MACE-MPA-0 (machine-learned potential) predicts that orthorhombic Al3 B1 P3 Sb1 (Amm2) has an average volume per atom of 20.3 A^3/atom.

DFT (r2SCAN) gives monoclinic Ge1 S1 Se1 Sn1 (P2/m) an average volume per atom of 23.3 A^3/atom.

DFT (PBEsol) gives LaPtPd2Ga2 (Cmmm) (-2.4% biaxial strain in the (010) plane) an average volume per atom of 17.4 A^3/atom.

rev-vdW-DF2 predicts that GeAs2Te4 (R-3m) (+1% biaxial strain in the (0001) plane) has an average volume per atom of 28.0 A^3/atom.

DFT (r2SCAN) gives orthorhombic Hf2 N1 Pd1 (Cmcm) an average volume per atom of 14.9 A^3/atom.

rVV10 gives monoclinic C₈H₄N₂Se₂ (P2₁/c) an average volume per atom of 12.3 A^3/atom.

r2SCAN+SOC predicts that cubic Mo15 W1 (Pm3̄m) has an average volume per atom of 15.7 A^3/atom.

DFT (PBEsol) predicts that tetragonal Mn1 Ni2 Sb1 (P4/mmm) has an average volume per atom of 13.7 A^3/atom. Experiment gives Mn1 Ni2 Sb1 (Fm-3m) a volume of 13.50 Å³/atom (diffraction).

GFN1-xTB (tight binding) gives rhombohedral Al1 As3 Ga3 Sb1 (R3m) (biaxially strained by +1.2% in the (0001) plane) an average volume per atom of 25.0 A^3/atom.

optB86b-vdW predicts that orthorhombic Be1 Se2 (Pnnm) (at 2 GPa) has an average volume per atom of 17.3 A^3/atom.

DFT (r2SCAN) predicts that orthorhombic Cr1 Hf2 Si6 (C222) has an average volume per atom of 14.6 A^3/atom.

optPBE-vdW gives chalcopyrite cadmium tin arsenide (I4̄2d) (uniaxial strain ε = -1% along [100]) an average volume per atom of 29.8 A^3/atom.

r2SCAN+rVV10 predicts that monoclinic Ge3 Si2 Y2 (C2/m) has an average volume per atom of 19.9 A^3/atom.

DFT (r2SCAN) predicts that Fe3Zn (Fm-3m) has an average volume per atom of 12.1 A^3/atom.

PET-OMat-S (machine-learned potential) predicts that tetragonal uranium diantimonide (USb₂) (P4/nmm) (uniaxial strain ε = +1% along [110]) has an average volume per atom of 27.2 A^3/atom. Measurements on unstrained USb2 (P4/nmm) find a volume of 26.59 Å³/atom (diffraction).

SCAN+rVV10 predicts that C4H6N4O4 (R-3) (at 2 GPa) has an average volume per atom of 8.1 A^3/atom. Measurements on C4H6N4O4 (R-3) at ambient pressure find a volume of 9.41 Å³/atom (293 K, diffraction).

SevenNet-l3i5 (machine-learned potential) gives tetragonal Ge3 Mn5 (I4/mcm) an average volume per atom of 13.2 A^3/atom.

MACE-MPA-0 (machine-learned potential) predicts that ScNbZr2Ti4As4 (Amm2) has an average volume per atom of 17.2 A^3/atom.

SevenNet-l3i5 (machine-learned potential) gives orthorhombic magnesium zirconate (MgZrO₃) (Amm2) an average volume per atom of 14.8 A^3/atom.

DFT (PBEsol) predicts that Co2Al3 (P-3m1) has an average volume per atom of 13.3 A^3/atom.

rVV10 gives monoclinic Pt1 Se1 Ta2 Te5 (Cm) an average volume per atom of 27.7 A^3/atom.

r2SCAN+SOC gives rhombohedral C2 W1 (R3̄m) an average volume per atom of 8.6 A^3/atom.

DFT (r2SCAN) predicts that BaCaBiBr (R-3m) (-1.5% uniaxial strain along [1-100]) has an average volume per atom of 39.7 A^3/atom.

DFT (PBEsol) gives rhombohedral Mo1 Ta2 W4 (R3̄m) (uniaxial strain ε = +1.2% along [0001]) an average volume per atom of 16.2 A^3/atom.

DFT (r2SCAN) gives orthorhombic Ge2 Si1 Sn1 (Amm2) an average volume per atom of 24.8 A^3/atom.

MACE-MPA-0 (machine-learned potential) gives hexagonal Al3 Ge2 In3 Ni1 (P6̄2m) an average volume per atom of 19.4 A^3/atom.

DFT (PBEsol) predicts that cubic Fe1 Ni1 Ta1 Ti1 (F4̄3m) has an average volume per atom of 13.4 A^3/atom.

DFT (PBEsol) gives monoclinic Cd4 S3 Se1 (Pm) an average volume per atom of 25.6 A^3/atom.

rVV10 predicts that monoclinic H10 N2 Pb5 Te2 (C2/c) (at 6 GPa) has an average volume per atom of 15.3 A^3/atom.

r2SCAN+D3(BJ) gives monoclinic Hf1 S1 Se2 Ta1 Te1 (C2/m) (biaxially strained by -0.8% in the (010) plane) an average volume per atom of 24.2 A^3/atom.

hybrid DFT (HSE06) gives hexagonal Ge1 Ir1 (P6₃mc) an average volume per atom of 20.6 A^3/atom. In experiments on Ge1 Ir1 (Pnma), the volume is 15.37 Å³/atom (diffraction).

DFT (PBEsol) predicts that tetragonal Fe1 Mo1 V6 (P4/mmm) (biaxially strained by +2.4% in the (001) plane) has an average volume per atom of 13.1 A^3/atom.